First-principles data

tetragonal Ta5Ge3 (space group I4/mcm, no. 140) by r²SCAN → atomic volume 16.5 Å3/atom
Cu2ZnSnS4 (space group Pmn21) by r2SCAN+rVV10 → atomic volume 19.6 Å3/atom [experiment: Cu2ZnSnS4 (I-4): volume 20.02 Å³/atom (293 K, diffraction)]
orthorhombic AlZn2Y2 (space group Immm, no. 71) by GGA-PBE → atomic volume 21.7 Å3/atom
cubic double perovskite WCrSr2O6 by r²SCAN → atomic volume 12.0 Å3/atom
tetragonal Ga5NiMg (space group P4/mmm, no. 123) by r²SCAN → atomic volume 16.2 Å3/atom
AcOBr (space group P4/nmm) by r2SCAN+D4 → atomic volume 22.9 Å3/atom [experiment: volume 22.62 Å³/atom (diffraction)]
rhombohedral Pb3Al4Mg5C4 (space group R-3m, no. 166), no spin by r2SCAN+rVV10 → atomic volume 16.4 Å3/atom
tetragonal Ag2TaHf3 (space group P4mm, no. 99) by r²SCAN → atomic volume 19.7 Å3/atom